Task: estimate the DFT (r2SCAN) result for trigonal Fe<sub>12</sub>N<sub>5</sub> (iron nitride) in P-31m, trigonal.
Answer: electrons per atom (filled shells, Fe 3d) 6.6, band centre from the Fermi level (filled shells, Fe 3d) -3.13 eV, electrons per atom (filled shells, N 2p) 4.4 and band centre from the Fermi level (filled shells, N 2p) -6.56 eV

Q: What does DFT (r2SCAN) give for Pd2Pt5In in Pbam?
A: The states at the Fermi level per eV per atom of its element (Pd 4d) is 1.24, the states at the Fermi level per eV per atom of its element (Pt 5d) is 1.21, the states at the Fermi level per eV per atom of its element (In 5s) is 0.062 and the states at the Fermi level per eV per atom of its element (In 5p) is 0.12.

Task: estimate the DFT (r2SCAN) result for monoclinic Sc<sub>2</sub>PdSi (scandium palladium silicide) in P2<sub>1</sub>/m, monoclinic.
Answer: elastic constant (C11) 184 GPa, elastic constant (C12) 81.4 GPa, elastic constant (C13) 60.5 GPa, elastic constant (C22) 179 GPa, elastic constant (C23) 82.3 GPa and elastic constant (C33) 131 GPa

Q: What does r²SCAN+SOC give for monoclinic Cs<sub>5</sub>PaS<sub>5</sub> (cesium protactinium sulfide) in C2, monoclinic?
A: The valence spin splitting is 4 meV and the conduction spin splitting is 11 meV.

Task: estimate the DFT (r2SCAN) result for tetragonal Mg-Fe-Pd compound MgFe<sub>2</sub>Pd<sub>9</sub> in P4/mmm, tetragonal.
Answer: nearest neighbours (Fe–Pd) 2.68 Å, nearest neighbours (Pd–Pd) 2.71 Å and nearest neighbours (Mg–Pd) 2.75 Å

Q: What does DFT (r2SCAN) give for La4FeSi in P-1?
A: The states at the Fermi level is 0.93 per eV per atom.

Task: estimate the r²SCAN+rVV10 result for tetragonal LiBaTe<sub>2</sub> (lithium barium telluride) in P4/nmm, tetragonal.
Answer: electrons per atom (filled shells, Ba 5p) 6.0, band centre from the Fermi level (filled shells, Ba 5p) -14.47 eV, electrons per atom (filled shells, Te 5s) 1.9, band centre from the Fermi level (filled shells, Te 5s) -11.56 eV, electrons per atom (filled shells, Te 5p) 5.0 and band centre from the Fermi level (filled shells, Te 5p) -3.22 eV

As measured, GeO2 (P3121) has a refractive index of 1.735 (quartz) and a size of the birefringence of 0.04 (hexagonal). As measured, GeO2 (P42/mnm) has an electronic permittivity of 4.4 (along c).
Task: estimate the r²SCAN shifted to the HSE06 gap result for alpha-quartz GeO<sub>2</sub> in P3<sub>1</sub>21, trigonal.
Answer: refractive index at long wavelengths 1.68, electronic permittivity 2.82, refractive index at 589 nm 1.70, birefringence at long wavelengths 0.018, birefringence at 589 nm 0.018 and Abbe number 51

Task: estimate the r²SCAN+U result for CaFeCmHfO6 in F-43m.
Answer: net moment 0.00 μB per formula unit

Task: estimate the DFT (r2SCAN) result for orthorhombic Y-Mg-Ag compound Y<sub>3</sub>MgAg in Cmcm, orthorhombic.
Answer: mean Bader charge (Y) 1.00 e, mean Bader charge (Mg) -0.61 e and mean Bader charge (Ag) -2.13 e

Task: estimate the DFT (r2SCAN) result for orthorhombic Cs<sub>2</sub>CrO<sub>4</sub> (cesium chromium oxide) in Pnma, orthorhombic.
Answer: mean electron effective mass 11.00 electron masses

Q: What does DFT (r2SCAN) give for orthorhombic MgCuAs (magnesium copper arsenide) in Pnma, orthorhombic?
A: The formation energy is -0.4 eV per atom.

Task: estimate the r²SCAN+rVV10 result for Na3BaSr2As2P in Amm2.
Answer: hole mass (along a) 0.18 m_e, hole mass (along b) 1.2 m_e and hole mass (along c) 1.8 m_e

Task: estimate the DFT (r2SCAN) result for Cr3Co2N in P4132.
Answer: net magnetic moment 0.9 μB per atom

Task: estimate the r²SCAN+U result for trigonal KTlNiF<sub>6</sub> (potassium thallium nickel fluoride) in P-31c, trigonal.
Answer: electron mass (in the ab plane) 0.85 m_e and electron mass (along c) 1.3 m_e

Q: What does DFT (r2SCAN) give for monoclinic Sr<sub>2</sub>AgZnN (strontium silver zinc nitride) in P2<sub>1</sub>/m, monoclinic?
A: The formation energy is -0.4 eV per atom.

Task: estimate the r²SCAN+U+rVV10 result for tetragonal Rb<sub>2</sub>InCrI<sub>6</sub> (rubidium indium chromium iodide) in I4/m, tetragonal.
Answer: formation energy -1.0 eV per atom

Q: What does DFT (r2SCAN) give for trigonal EuMn<sub>2</sub>As<sub>2</sub> (europium manganese arsenide) in P-3m1, trigonal?
A: The reflectance (450 nm) is 37 %, the reflectance (550 nm) is 35 %, the reflectance (633 nm) is 36 % and the reflectance (650 nm) is 37 %.

Q: What does r²SCAN+rVV10 shifted to the HSE06 gap give for KAgS2 in C2/c?
A: The refractive index at 589 nm (along b) is 2.10, the refractive index at 589 nm (nearly perpendicular to the bc plane) is 2.14 and the refractive index at 589 nm (at 5° from c) is 2.67.

Q: What does r²SCAN+rVV10 give for monoclinic CsPmSnS<sub>3</sub> (cesium promethium tin sulfide) in P2<sub>1</sub>/m, monoclinic?
A: The mean electron effective mass is 0.53 electron masses.

Task: estimate the r²SCAN+rVV10 result for monoclinic NbOIBrCl in C2, monoclinic.
Answer: mean Bader basin volume (Nb) 11.3 Å³, mean Bader basin volume (O) 14.7 Å³, mean Bader basin volume (I) 45.1 Å³, mean Bader basin volume (Br) 35.3 Å³ and mean Bader basin volume (Cl) 29.3 Å³

Task: estimate the r²SCAN+U result for tetragonal BaMg<sub>30</sub>MnO<sub>32</sub> (barium magnesium manganese oxide) in P4/mmm, tetragonal.
Answer: mean Bader charge (Ba) 1.35 e, mean Bader charge (Mg) 1.74 e, mean Bader charge (Mn) 1.46 e and mean Bader charge (O) -1.72 e

Q: What does DFT (r2SCAN) give for monoclinic Ca<sub>2</sub>In<sub>3</sub>Si<sub>2</sub> (calcium indium silicide) in C2/m, monoclinic?
A: The mean Bader charge (Ca) is 1.34 e, the mean Bader charge (In) is -0.20 e and the mean Bader charge (Si) is -1.04 e.

Task: estimate the DFT (r2SCAN) result for Ti4VRu3 in Pmmm.
Answer: resistivity times mean free path along worst axis 24.1 ×10⁻¹⁶ Ω m²